Computed values

When Rb$_2$LiPF$_6$ in Fm$\bar{3}$m is calculated with PET-MAD-S 1.6+D3(BJ) (machine-learned potential), the bulk modulus is 48 GPa.
We ran MACE-MPA-0 (machine-learned potential) on BaHgSi in P63/mmc and found that its elastic constant C44 is 24.97 GPa, its Poisson's ratio (Hill average) is 0.247, its longitudinal speed of sound in a polycrystal is 3.392 km/s, its transverse speed of sound in a polycrystal is 1.966 km/s and its elastic Debye temperature is 209.4 K.
We ran r²SCAN+D3(BJ) on TeBr4 in I41/amd (remark: doubtful) and found that its hole mass (harmonic mean over directions) is 2.543 m_e.
When a sheet of TaSSe is calculated with LDA (remark: doubtful), the work function is 5.93 eV.
We ran r²SCAN+D3(BJ) on GaB$_3$N$_3$P in Imm2 (remark: doubtful: it relaxed to a cell whose proportions differ from the given one's by over 8%) and found that its calculated band gap is 0.00 eV.
When ReTe$_2$ in P$\bar{6}$m2 is calculated with r²SCAN+rVV10, the density of states within about 0.2 eV of the Fermi level is 0.694 states/eV per atom.
We ran vdW-DF on Bi$_3$SbSTe$_5$ in R3m and found that its calculated band gap is 0.57 eV.
We ran r²SCAN on PtGe$_4$S$_3$Te$_2$ in I4mm (remark: doubtful) and found that its lattice constant c is 29.78 Å.
We ran r²SCAN on Ga2O3 in Pbcn and found that its volume is 9.5 Å³ per atom. As measured, Ga2O3 (C2/m) has a volume of 10.44 Å³/atom (273 K, diffraction).
We ran GGA-PBEsol on tetragonal SnMn2YSi in I4mm (+2% strain along the [110] axis, no transverse cell relaxation) and found that its density of states within about 0.4 eV of the Fermi level is 0.579 states/eV per atom, its largest spin moment on one atom is 2.197 μB, its energy relative to the unstrained cell is 4.499 meV/atom and its uniaxial stress, positive in tension is 4.196 GPa.
We ran rVV10 on C$_9$H$_{11}$ClN$_2$O in P$\bar{1}$ (under 0.5 GPa pressure) (remark: doubtful) and found that its hole mass (harmonic mean over directions) is 1.726 m_e.
When PdAu$_6$Sn in I4/mmm is calculated with LDA (VWN), the density of states within about 0.2 eV of the Fermi level is 0.270 states/eV per atom.
When PbZrP2O8 in C2/m (on the lattice of BaZrP2O8) is calculated with GGA-PBEsol (remark: doubtful), the mean electron effective mass is 1.36 electron masses.
We ran SCAN on ZnAlSbS in R3m (remark: doubtful: it includes the strain energy of another functional's geometry) and found that its formation energy is -0.50 eV per atom.
When Nb2BiS6 in C2/m is calculated with LAK, the density of states within about 0.2 eV of the Fermi level is 0.121 states/eV per atom.
We ran r²SCAN on Be$_4$FeSi in F$\bar{4}$3m and found that its volume is 8.2 Å³ per atom.
We ran r²SCAN on MgZn$_5$SiO$_8$ in Immm (lattice fixed to that of Zn$_5$CdSiO$_8$) and found that its median energy of the optical transitions is 9.536 eV.
We ran SevenNet-0 (machine-learned potential) on CdIn2SiO6 in R3 (R3 order with 62% unlike pairs) and found that its volume is 11.7 Å³ per atom.
When Cd2Pb2SeTe3 in Amm2 is calculated with LDA, the calculated band gap is 0.29 eV.
When montroydite (HgO) in Pnma is calculated with PBEsol+D3(BJ) (remark: doubtful: it relaxed to a cell whose proportions differ from the given one's by over 8%), the lowest optical phonon at the zone centre (negative if imaginary) is 42.45 cm⁻¹.
We ran r²SCAN on PbTaO$_3$ in Pm$\bar{3}$m and found that its density is 10.84 g/cm³, its mean distance to the nearest neighbour is 2.197 Å, its lattice constant a is 4.058 Å and its mean distance from the Pb site to its 12 nearest neighbours is 2.869 Å.
When Y$_5$N in R$\bar{3}$m is calculated with GGA-PBEsol, the density of states within about 0.2 eV of the Fermi level is 1.031 states/eV per atom, the shear modulus (Hill average) is 27.82 GPa, the Young's modulus (Hill average) is 71.59 GPa, the elastic constant C11 is 115.8 GPa, the elastic constant C12 is 40.50 GPa and the elastic constant C13 is 19.21 GPa.
We ran HSE on Ta$_4$Ir$_5$P$_5$ in I$\bar{4}$ (under 2 GPa pressure) (remark: doubtful) and found that its mean electron effective mass is 0.50 electron masses.
When YCuSnS3 in P21/m (-1.5% biaxial strain in the (001) plane) is calculated with HSE, the lattice constant a is 3.962 Å, the lattice constant b is 10.10 Å, the lattice constant c is 6.767 Å, the density is 4.687 g/cm³, the mean distance to the nearest neighbour is 2.463 Å and the shortest distance from Sn to its first shell of neighbours is 2.682 Å.
We ran SevenNet-l3i5 (machine-learned potential) on Sc7Ni2Te2 in Imm2 (+1.5% uniaxial strain along [100]) and found that its energy relative to the unstrained cell is 0.672 meV/atom and its uniaxial stress, positive in tension is 0.655 GPa.
When C$_5$H$_6$N$_2$O$_5$ in P$\bar{1}$ is calculated with rVV10, the volume is 9.1 Å³ per atom. Experimentally, it has a volume of 9.51 Å³/atom (298 K, diffraction).
We ran AM05 on LuFeNO in P4/mmm (spin spiral with a rotation angle of 90°) and found that its net magnetic moment is 0.00 μB per atom.
When GaFe in Pm$\bar{3}$m is calculated with LAK (remark: doubtful: it relaxed to a cell whose proportions differ from the given one's by over 8%), the volume is 13.9 Å³ per atom. In experiments on GaFe (R-3m), the volume is 13.33 Å³/atom (diffraction).
We ran GGA-PBEsol on FePd4Si2 in R-3m (on the lattice of FeRh4Si2) and found that its density of states within about 0.2 eV of the Fermi level is 0.658 states/eV per atom, its spin polarisation near the Fermi level is -49.71 %, its largest spin moment on one atom is 2.568 μB, its magnetocrystalline anisotropy (positive for an easy axis) is 0.096 meV/atom, its magnetocrystalline anisotropy per volume (positive for an easy axis) is 1.139 MJ/m³ and its orbital moment of the most magnetic element is 0.114 μB.
We ran SevenNet-l3i5 (machine-learned potential) on Pd$_2$Cu$_5$ in C2/c and found that its volume is 12.9 Å³ per atom.
When C$_4$H$_8$N$_2$S$_2$ in C2/c is calculated with r²SCAN+rVV10, the shear modulus (Hill average) is 8.40 GPa, the Young's modulus (Hill average) is 21.25 GPa and the Poisson's ratio (Hill average) is 0.264.
When BaSm2Se3 in P-3m1 is calculated with r²SCAN, the density of states within about 0.2 eV of the Fermi level is 1.593 states/eV per atom, the spin polarisation near the Fermi level is 92.87 % and the largest spin moment on one atom is 5.747 μB.